Computed values

We ran GW (G₀W₀@PBE) on Ga2AlPAs2 (I-4m2) (-3.6% biaxial strain parallel to (100)) and found that its calculated minimum direct band gap is 1.550 eV. We ran HSE06@PBE on H2PbAlO2F3 (P-1) (-1.2% biaxial strain in the (001) plane) and found that its calculated minimum direct band gap is 5.984 eV. Experiment gives In0.5Ga0.5P (alloy, F-43m) a band gap of 1.9 eV (295 K). When ordered In0.5Ga0.5P (P3m1) is calculated with DFT (LDA), the calculated minimum direct band gap is 0.544 eV. When Bi2O3 (P-421c) is measured, the band gap is 2.58 eV (β, tetragonal). We ran DFT (r2SCAN) on beta-Bi2O3 and found that its calculated minimum direct band gap is 2.020 eV.